compound; space group; case; experiment; functional; remark; result
trigonal TiO₂ (titanium dioxide); No. 154; -; TiO2 (P42/mnm): volume 10.39 Å³/atom (diffraction); rigid-ion Morse (force field); -; average volume per atom 19.2 A^3/atom
cubic K₃SbS₄ (potassium thioantimonate); No. 217; -; -; HSE06; -; calculated bandgap energy 3.39 eV
trigonal ordered Ga₀.₅Al₀.₅P; No. 156; external pressure of 0.5 GPa; -; SevenNet-l3i5+D3(BJ) (machine-learned potential); without LO-TO splitting; maximum zone-center phonon frequency (no LO-TO splitting) 425 1/cm
cubic Ni₃Bi₄O₆F₆; No. 217; -; -; r²SCAN; -; net magnetization 0.10 μB/atom
orthorhombic ordered PtGe₀.₅Si₀.₅; No. 31; -; -; PW91; -; calculated bandgap energy 0.00 eV
In5Ga3P3Sb5; Pm; +2.4% biaxial strain in the (100) plane, other dimensions held; -; r²SCAN; -; "average nearest-neighbor distance 2.616 angstrom; smallest first-neighbour distance of indium 2.624 angstrom; largest In–ligand distance in the first coordination shell 2.872 angstrom"
monoclinic ordered W₀.₂₅Mo₀.₇₅S₁.₂₅Se₀.₇₅; No. 8; ε_biax = +0.8% in the (100) plane; -; PBE+D3(BJ); -; average volume per atom 18.5 A^3/atom
hexagonal AgNi₃InBi; No. 187; -; -; PET-OMat-S (machine-learned potential); -; formation energy per atom 0.23 eV atom⁻¹
trigonal CdGa₂SnO₆; No. 164; -; -; PBE+D3(BJ); -; average volume per atom 12.5 A^3/atom
tetragonal ordered Hg₀.₅Zn₀.₅Te; No. 115; -; -; LDA; -; formation energy per atom -0.27 eV atom⁻¹
cotunnite-type calcium hydride; No. 62; -; volume 11.98 Å³/atom (diffraction); r²SCAN; -; average volume per atom 11.8 A^3/atom
orthorhombic ordered PtIn₁.₅Al₀.₅; No. 65; ε_biax = -4.5% in the (001) plane; -; PET-MAD-S 1.6 (machine-learned potential); -; "strain-induced change in total energy 38.38 meV per atom; average in-plane stress (tensile positive) -7.664 GPa"
alpha-SnO; P4/nmm; -; -; PW91; -; electronic DOS in a window of about ±0.2 eV centered on the Fermi energy 0.035 states/eV per atom
rhombohedral ordered In₀.₆Ga₀.₄P; No. 160; -1.5% uniaxial deformation along [11-20]; -; GFN1-xTB (tight binding); -; average volume per atom 24.4 A^3/atom
monoclinic ordered Sn₀.₂₅Ge₀.₇₅O; No. 6; -; -; r²SCAN; -; calculated min. direct gap 1.910 eV
tetragonal La₂ScAlO₆; No. 123; -; -; PBEsol; -; average volume per atom 11.9 A^3/atom